| Formula | Space group | Case | Functional | Remark | Result | lab value |
|---|---|---|---|---|---|---|
| W3Se4 | P63/m | - | DFT-HSE06 | - | formation energy -0.1 eV per atom | - |
| In5N4Sb | R3m | - | DFT-PBEsol | - | density of electronic states g(E) within roughly 0.2 eV on either side of the Fermi level 0.151 states/eV per atom | - |
| CdGaSbS | R3m | - | SevenNet-l3i5+D3(BJ) (machine-learned potential) | - | C44 14.64 GPa; Hill-averaged Poisson ratio 0.344; longitudinal sound velocity vl (polycrystalline) 3.587 km/s; polycrystalline shear wave velocity 1.749 km/s; Debye temperature ΘD from the average sound velocity 195.6 K | - |
| AuGaSTe | Cc | - | AM05 | - | mean atomic volume 26 Å^3/atom | - |
| USiS | P4/nmm | - | HSEsol | - | net magnetic moment μ 0.7 Bohr magnetons per atom | - |
| HfAgCuAl | F-43m | - | PET-OMat-S (machine-learned potential) | - | mean atomic volume 17 Å^3/atom | - |
| KSmTe2 | R-3m | - | DFT-PBEsol | - | density of electronic states g(E) within roughly 0.2 eV on either side of the Fermi level 2.475 states/eV per atom; mean magnitude of the group velocity on the Fermi surface 0.581 10⁵ m/s; spin polarization near the Fermi level 95.42 %; largest single-site spin moment (m_max) 5.282 Bohr magnetons | - |
| GeH3Cl | Cmc21 | - | r2SCAN+D3(BJ)-ATM | - | conduction-band effective mass 0.57 m0 | - |
| PdCoNi4 | Pmmm | - | DFT-r2SCAN | - | formation energy 0.0 eV per atom | - |
| Y2S3 | Fddd | -2% biaxial strain in the (001) plane | DFT-PBEsol | - | conduction-band effective mass 0.40 m0 | - |
| TlNbO4 | P2/c | using the InNbO4 cell parameters | DFT-HSE06 | doubtful | hole eff. mass (directional harmonic avg.) 1.327 m0 | - |
| C44H34N2Se6 | P-1 | - | rVV10 | - | VRH shear modulus G 5.57 GPa; Hill Young's modulus EH 14.63 GPa; Hill-averaged Poisson ratio 0.312 | - |
| CaTiIrAl | F-43m | - | N12 | doubtful | conduction-band effective mass 1.17 m0 | - |
| CaIr2Ga2 | P4/mbm | - | PET-MAD-S 1.6 (machine-learned potential) | - | mean atomic volume 16 Å^3/atom | - |
| SnGePb4 | P-3m1 | - | DFT-r2SCAN | - | formation energy 0.2 eV per atom | - |
| LaY4LuO9 | Cm | - | DFT-r2SCAN | doubtful | hole eff. mass (directional harmonic avg.) 3.579 m0 | - |
| Ga3Al3P4N2 | P3m1 | - | DFT-r2SCAN | - | formation energy -0.5 eV per atom | - |
| BaCoSn3 | I4mm | - | DFT-r2SCAN | - | calculated density 7.244 g/cm^3; mean nearest-neighbour distance 2.717 angstrom; lattice parameter a 4.798 angstrom; lattice parameter c 11.00 angstrom; mean distance between the cobalt site and the 5 closest atoms 2.558 angstrom | - |
| LaCuO3 | R-3c | -2% uniaxial strain along [0001] | DFT-PBEsol | - | mean atomic volume 11 Å^3/atom | unstrained LaCuO3 (R-3c): volume = 11.54 Å³/atom (diffraction) |
| Ru5CoPd3Pt | Pmm2 | using the Fe5CoPd3Pt cell parameters | DFT-r2SCAN | - | net magnetic moment μ 0.3 Bohr magnetons per atom | - |
| RbNaSc2S4 | P-6m2 | - | DFT-r2SCAN | - | hole eff. mass (directional harmonic avg.) 0.588 m0 | - |
| MgLuNi2P2 | P-3m1 | - | DFT-PBEsol | - | formation energy -0.9 eV per atom | - |
| HfZrN2 | P-6m2 | - | DFT-PBEsol | doubtful | mean magnitude of the group velocity on the Fermi surface 4.798 10⁵ m/s | - |
| BeMg4S5 | R3m | - | PET-OMat-S (machine-learned potential) | - | VRH shear modulus G 20.17 GPa; Hill Young's modulus EH 54.31 GPa; C11 86.94 GPa; C12 45.20 GPa; C13 38.15 GPa; C33 116.3 GPa | - |